Computed values

| Formula | Space group | Theory | Cell volume per atom [Å3/atom] | experiment |
|---|---|---|---|---|
| CsRbSc$_{2}$O$_{4}$ | Pc, monoclinic | r2SCAN+rVV10 | 19.8 | - |
| LiNiBi | P$\bar{6}$2m, hexagonal | r²SCAN | 18.1 | - |
| HfNTe | P2/c | r²SCAN | 25.1 | - |
| Li3BN2 | P21/c | r²SCAN | 9.3 | Li3BN2 (P42/mnm): volume = 9.45 Å³/atom (diffraction) |
| Ni$_{2}$MoO$_{6}$ | P4$_{2}$/mnm, tetragonal | r2SCAN+U | 10.0 | - |
| GeNb$_{6}$O$_{16}$ | Cc, monoclinic | r²SCAN | 12.3 | - |
| Al2SiB2 | P63mc | r²SCAN | 12.6 | - |
| SrAgTiTaO$_{6}$ | R3, rhombohedral | r²SCAN | 12.1 | - |